Simulation summary

formula; symmetry; system; theory; remark; result; experiment
Hg₂Mg₂S₃Se; R3m, No. 160; using the Mg₂Cd₂S₃Se cell parameters; GGA-PBEsol; without LO-TO splitting; highest phonon wavenumber at q = 0 (without LO–TO splitting) 358 cm^-1; -
Zr3N2; R-3m; at 3 GPa; vdW-DF-cx; -; volume 14.1 Å3/atom; -
AlGa₅P₂As₄; R3, No. 146; +3.6% strain applied along the [11̄00] axis; HSE; -; "calculated minimum direct band gap 1.290 eV; energy difference ΔE with respect to the unstrained lattice 10.79 meV atom⁻¹; stress along the uniaxial loading direction (positive for tension) 4.269 GPa"; -
Mn₂CaP₂; P3̄m1, No. 164; -1.5% strain applied along the [0001] axis; r2SCAN+SOC; -; "D(E) averaged from about 0.2 eV below to about 0.2 eV above EF 0.642 states/eV per atom; largest local spin magnetic moment μ_spin 2.997 μB; maximum on-site orbital magnetic moment (absolute value) 0.006 μB"; Mn2CaP2 (P-3m1): ordered moment = 4.2 μB (for Mn, give or take 0.5, at a low temperature, by neutron diffraction, on a single crystal)